When Fe2GaC (P-6m2) (-3% biaxial strain in the (10-10) plane, other dimensions held) is calculated with HSE, the average DOS within approximately ±0.4 eV of the Fermi level is 0.215 states/eV per atom and the max. atomic spin moment ms is 1.820 μ_B. We ran PBEsol+DMFT on BaV₃O₈ (C2/m) (using the CaV₃O₈ cell parameters) and found that its highest long-lived on-site d-electron moment in the paramagnetic (PM) phase is 0.901 μ_B and its maximum instantaneous local moment of a d shell is 1.529 μ_B. In the lab, SrI2 (orthorhombic, Pbca) shows a formation enthalpy of -568 kJ/mol. When SrI₂ (P6₃/mmc) is calculated with vdW-DF3-opt2, the ΔEf is -1.9 eV per atom. When Pd₄Ag₅ (C2/m) is calculated with LDA, the average DOS within approximately ±0.2 eV of the Fermi level is 0.352 states/eV per atom. When Ga5Sb2AsSe3 (Pmm2) is calculated with r²SCAN, the a-axis lattice constant is 4.092 Å, the b is 12.29 Å, the c-axis lattice parameter is 5.878 Å, the theoretical density is 5.077 g/cc and the average nearest-neighbor distance is 2.451 Å. When TiNbAl₆ (Cmme) (under an applied pressure of 8 GPa) is calculated with GGA-PBEsol, the volume is 15 Å³ per atom. When Ba₂CoPO₆ (Fm-3m) (ferromagnetically ordered) is calculated with GGA-PBEsol, the volume is 11 Å³ per atom. We ran HSE on CaIn₂Te₄ (I422) and found that its computed energy gap is 1.4 eV. When vacancy-ordered double perovskite Rb₂SeBr₆ (Fm-3m) (+2.4% axial strain in the [111] direction) is calculated with r²SCAN, the volume is 34 Å³ per atom. We ran HISS on Zr3SiP (Cmcm) and found that its volume is 20 Å³ per atom. We ran TM on Zr₂Cr₂CN₃ (Imm2) (treated as non-magnetic) (remark: doubtful: it includes the strain energy of another functional's geometry) and found that its E − E(FM start) is 47.05 meV per Cr atom. Experimentally, Ta2N (hexagonal, P63/mmc) has a band gap of 0 eV (metallic, no gap). We ran HSE12 on Ta₂N (P-31m) and found that its computed energy gap is 0.0 eV. When Pd2TeSe6 (P-31m) is calculated with AM05, the volume is 21 Å³ per atom. We ran r²SCAN on Ca₂FeRu₃Si₂P₂ (Cm) and found that its theoretical density is 5.806 g/cc, its average nearest-neighbor distance is 2.442 Å, its a-axis lattice constant is 11.24 Å, its b is 11.49 Å, its c-axis lattice parameter is 5.741 Å and its lattice angle β of the conventional cell is 120.7 deg. When LaZrNbO₆ (P-31c) is calculated with MS2 (remark: doubtful: it includes the strain energy of another functional's geometry), the ΔEf is -3.3 eV per atom. When Cr3Pd (Pm-3n) is calculated with MS-PBEl, the ΔEf is 0.4 eV per atom. When RuRhNi₂Cu₈ (I4/mmm) is calculated with HLE17 (remark: doubtful), the total magnetic moment per atom is 0.2 μB/atom. When Hf₃Ti₂In₃ (Immm) (shear strain of +1.2% between the [001] and [100] directions) is calculated with HSE, the computed energy gap is 0.0 eV. In the lab, unstrained ScCuO2 (R-3m) shows a volume of 12.75 Å³/atom (diffraction). We ran r²SCAN on delafossite ScCuO2 (R-3m) (+4.5% biaxial strain in the (11-20) plane) and found that its volume is 14 Å³ per atom. When AgAu (R-3m) is calculated with GGA-PBEsol, the average DOS within approximately ±0.2 eV of the Fermi level is 0.272 states/eV per atom and the Fermi-surface average of vF is 13.41 10⁵ m/s. When TlNiInF₆ (P312) is calculated with optB88-vdW, the ΔEf is -2.3 eV per atom. When Hf2CrMn (Fm-3m) is calculated with HSE, the bulk modulus B0 is 134 GPa. When 4H-ZnS is calculated with v2-sregTM, the median energy of optical transitions is 6.390 eV. We ran PET-OMat-S (machine-learned potential) on RuTi2O6 (P312) (+1.5% biaxial strain in the (0001) plane, other dimensions held) and found that its E_strained − E_unstrained is 7.177 meV atom⁻¹ and its average in-plane normal stress (+ tensile, − compressive) is 7.039 GPa. When Zr₅S₄ (I4/m) (ε_biax = +1.5% in the (001) plane, all other strains zero) is calculated with r²SCAN, the average nearest-neighbor distance is 2.656 Å, the shortest bond length from Zr to its first coordination sphere is 2.647 Å and the longest Zr–X distance (X = first-shell neighbor) is 3.049 Å. When Pd₆SbTe₂ (I4mm) (ε_biax = +1% in the (001) plane, all other strains zero) is calculated with r²SCAN, the average DOS within approximately ±0.2 eV of the Fermi level is 0.475 states/eV per atom, the E_strained − E_unstrained is 2.262 meV atom⁻¹ and the average in-plane normal stress (+ tensile, − compressive) is 1.916 GPa. We ran GGA-PBEsol on GaBN₂ (P3m1) and found that its a-axis lattice constant is 2.873 Å, its c-axis lattice parameter is 4.784 Å, its theoretical density is 5.269 g/cc, its average nearest-neighbor distance is 1.651 Å, its shortest bond length from N to its first coordination sphere is 1.505 Å and its longest N–X distance (X = first-shell neighbor) is 1.925 Å. Measurements on unstrained Li3N (P6/mmm) find a band gap of 2.2 eV (300 K). When Li3N (P6/mmm) (+2.4% biaxial strain in the (0001) plane) is calculated with PBE0, the computed energy gap is 2.6 eV. We ran r²SCAN on In₄BAs₃Sb₂ (Cm) (biaxial ε∥ = -1%, (001) plane) and found that its a-axis lattice constant is 13.99 Å, its b is 4.189 Å, its c-axis lattice parameter is 10.44 Å, its theoretical density is 5.761 g/cc, its average nearest-neighbor distance is 2.463 Å and its shortest bond length from Sb to its first coordination sphere is 2.297 Å. We ran r²SCAN on RuAlO3 (R-3) (remark: doubtful: it includes the strain energy of another functional's geometry) and found that its ΔEf is -2.1 eV per atom. We ran r²SCAN on MgTiNi₄ (F-43m) and found that its bulk modulus B0 is 172 GPa. We ran B3PW91 on Ge3Cl2Br4 (P-3m1) and found that its computed energy gap is 3.5 eV.